CdGa4Sb4Se [R3m] (biaxially strained by +1.6% in the (0001) plane) was studied in r2SCAN, where its cell volume per atom equals 29.6 Å3/atom. SnZn4Se5 [I4/mmm] (P = 10 GPa) was studied in r2SCAN, where its ΔV/V equals -10.40 %. SiSn [P-3m1] (+2% [11-20] uniaxial strain, lateral dimensions fixed) was studied in PBE0 (remark: doubtful), where its calculated energy gap equals 1.31 eV. ZrMoS2Te2 [P-6m2] was studied in SCAN, where its density of electronic states g(E) within roughly 0.2 eV on either side of the Fermi level equals 0.576 states/eV per atom. Within rVV10, C6H4BCl3N2Se [C2/m] is found to have a m_e* of 2.62 m_0. Ba2HfGeO6 [P4/mmm] was studied in SevenNet-0 (machine-learned potential), where its cell volume per atom equals 13.6 Å3/atom. WNb3S7Te [Pm] (biaxially strained by -2.4% in the (001) plane) was studied in r2SCAN+rVV10, where its density of electronic states g(E) within roughly 0.4 eV on either side of the Fermi level equals 0.588 states/eV per atom, its energy relative to the unstrained structure equals 18.89 meV/atom and its mean in-plane stress (negative in compression) equals -6.248 GPa. Within PBEsol, Cs2LiRhF6 [P-3m1] (-1% uniaxial strain along [11-20]) is found to have a length of lattice vector a of 6.174 Å, a unit cell dimension c of 5.146 Å, a crystallographic density D_x of 4.821 g/cm^3, an average nearest-neighbor distance of 2.203 Å, a minimum first-shell distance around Rh of 1.980 Å and a distance from Rh to its farthest first-shell neighbor of 1.981 Å. Within rev-vdW-DF2, bcc Ti is found to have a cell volume per atom of 16.8 Å3/atom. Measurements on it find a volume of 17.68 Å³/atom (298 K, diffraction). Within r2SCAN+D3(BJ), GaBN2 [P-6m2] (P = 2 GPa) (remark: doubtful) is found to have a harmonic average of the effective mass of holes over crystal directions of 0.512 m_0. Within SevenNet-0 (machine-learned potential), Fe7Ni [I4/mmm] is found to have a C44 of 97.38 GPa, a Voigt-Reuss-Hill Poisson ratio ν_VRH of 0.296, a longitudinal sound velocity v_l (polycrystalline) of 4.589 km/s, a transverse elastic wave velocity in the polycrystal of 2.470 km/s and an elastic Debye temperature θ_D of 363.3 K. Within WC, Fe2Ni9Ge [P4/mmm] is found to have a calculated energy gap of 0.00 eV.